PET-OMAD-S (machine-learned potential) gives Pd2HgCu3 (space group P4/mmm) an average volume per atom of 13.8 Å3/atom. DFT (PBEsol) gives Ti3Ru (space group Immm) (+2% biaxial strain in the (001) plane) an average volume per atom of 15.6 Å3/atom. r2SCAN+D4 predicts that ordered Mg0.5Hg0.5Se0.75Te0.25 (space group P3m1) (-1% biaxial strain in the (0001) plane) has an average volume per atom of 29.0 Å3/atom. DFT (PBEsol) gives IrAg3 (space group Pm-3m) an average volume per atom of 15.9 Å3/atom. DFT (PBEsol) gives Cs2Na2HgAs2 (space group R-3m) an average volume per atom of 37.1 Å3/atom. r2SCAN+SOC gives SrRhGe3 (space group I4mm) (at 10 GPa) an average volume per atom of 18.4 Å3/atom. DFT (r2SCAN) predicts that RbScO2 (space group P6_3/mmc) has an average volume per atom of 14.6 Å3/atom. Experimentally, RbScO2 (P63/mmc) has a volume of 14.63 Å³/atom (diffraction). hybrid DFT (HSE06) gives Fr3CsPt2H4 (space group Amm2) (+3% biaxial strain in the (100) plane) an average volume per atom of 29.5 Å3/atom. hybrid DFT (HSE06) predicts that SrPt3Al2 (space group P6/mmm) has an average volume per atom of 18.2 Å3/atom. When it is measured, the volume is 18.02 Å³/atom (293 K, diffraction). r2SCANh gives In2Ga3Sb5 (space group I-4m2) an average volume per atom of 31.0 Å3/atom. DFT (PBEsol) predicts that Rh2Cu3 (space group I4/mmm) (at 8 GPa) has an average volume per atom of 11.9 Å3/atom. PET-OMAD-S+D3(BJ) (machine-learned potential) gives MgTiN2 (space group R-3m) (at 1.5 GPa) an average volume per atom of 9.4 Å3/atom. optB88-vdW gives Ag2ZnSiSTe3 (space group Cm) an average volume per atom of 27.8 Å3/atom. DFT (r2SCAN) gives InGaTe (space group P3m1) (+1% uniaxial strain along [0001]) an average volume per atom of 27.5 Å3/atom. rev-vdW-DF2 predicts that ScAuGe (space group P6_3mc) (+1% uniaxial strain along [11-20]) has an average volume per atom of 18.8 Å3/atom. Experiment gives unstrained ScAuGe (P63mc) a volume of 18.34 Å³/atom (diffraction). MACE-MPA-0+D3(BJ) (machine-learned potential) gives Al2BP3 (space group I-4m2) an average volume per atom of 17.0 Å3/atom. DFT-LDA predicts that MgSn4Se5 (space group R-3m) (+1% biaxial strain in the (0001) plane) has an average volume per atom of 25.0 Å3/atom. SCAN+rVV10 predicts that InBNP (space group R3m) (at 5 GPa) has an average volume per atom of 13.3 Å3/atom. MACE-MPA-0 (machine-learned potential) gives NbRu2 (space group Fd-3m) an average volume per atom of 15.5 Å3/atom. HISS+SOC predicts that WB4 (tungsten tetraboride) (space group P6_3/mmc) has an average volume per atom of 8.1 Å3/atom. HISS predicts that In2Ga2AlSb5 (space group I-4m2) has an average volume per atom of 30.8 Å3/atom. DFT (PBEsol) gives La2AsSe (space group Pmmn) an average volume per atom of 27.9 Å3/atom. PET-OMat-S (machine-learned potential) gives MnCo2Ge (space group Fm-3m) (at 5 GPa) an average volume per atom of 11.5 Å3/atom. hybrid DFT (HSE06) predicts that TiVC (space group R-3m) has an average volume per atom of 11.8 Å3/atom.